First-principles data

At the DFT-r2SCAN level, BLiS2 (P3m1) (uniaxial strain ∥ [0001]: +2%, transverse dimensions constant) (remark: doubtful) shows a hole mass (harmonic mean over directions) of 0.889 m_e.
According to DFT-PBE, Nb2CoAlS2 (Pm) (-1% uniaxial strain along [100]) has a lattice constant a of 4.977 Å, a lattice constant b of 3.360 Å, a lattice constant c of 5.914 Å, a density of 6.091 g/cm³, a mean distance to the nearest neighbour of 2.348 Å and a shortest distance from Nb to its first shell of neighbours of 2.455 Å.
At the GW (G0W0 from PBE) level, AlTaO4 (P-4m2) shows a theoretical smallest direct gap of 4.594 eV.
According to PBE+U, BaCoCuF7 (C2) has a lattice constant a of 10.78 Å, a lattice constant b of 9.981 Å, a lattice constant c of 5.781 Å and a β of the conventional cell of 117.3 °.
At the MACE-MPA-0 (machine-learned potential) level, HfZrNbN3 (I4mm) shows a lowest optical phonon at the zone centre (negative if imaginary) of 89.99 cm⁻¹.
At the PW91 level, CaCu3Zn2 (Cmmm) (uniaxial strain ε = -3% along [100]) shows an energy relative to the unstrained cell of 4.824 meV/atom and a uniaxial stress, positive in tension of -3.289 GPa.
At the DFT-PBEsol level, Nb2ReTi (P2/m) shows a theoretical band gap of 0.00 eV.
According to optB88-vdW, NiPd2Si6 (Immm) has a density of states within about 0.2 eV of the Fermi level of 0.313 states/eV per atom.
According to CHGNet 0.3.0 (machine-learned potential), HfO8VZr2 (Amm2) (remark: without LO-TO splitting) has a highest zone-center phonon frequency of 673 cm⁻¹.
According to MACE-MPA-0 (machine-learned potential), NiAs-type CrAs (P63/mmc) has a volume of 16.5 Å³ per atom. When CrAs (Pnma) is measured, the volume is 15.57 Å³/atom (diffraction).
At the MACE-MPA-0 (machine-learned potential) level, BiNaTe2 (P4/mmm) shows a volume of 32.2 Å³ per atom.
According to DFT-PBE, Pb2HfTiO6 (Pmm2) (-1.6% biaxial strain in the (001) plane) (remark: doubtful) has a mean electron effective mass of 1.24 electron masses.
According to DFT-PBEsol, As2Ga3P (Imm2) has a volume of 21.8 Å³ per atom.
At the DFT-HSE06 level, a 2D form of ordered W0.5Mo0.5S2 (-0.75% uniaxial strain along the shortest lattice vector) shows an electron affinity of 3.96 eV.
At the PBE0 level, Al2NP (R3m) (Pm chemical order, 50% hetero-pairs) (remark: doubtful: it includes the strain energy of another functional's geometry) shows an energy relative to the R3m order of 0.007 meV/atom.
At the DFT-PBEsol level, ordered Na0.5Li0.5H (P4/mmm) (-2% biaxial strain parallel to (001)) shows a lattice constant a of 3.094 Å, a lattice constant c of 4.486 Å, a density of 1.236 g/cm³, a mean distance to the nearest neighbour of 2.188 Å, a shortest distance from H to its first shell of neighbours of 2.188 Å and a longest distance from H to its first shell of neighbours of 2.243 Å.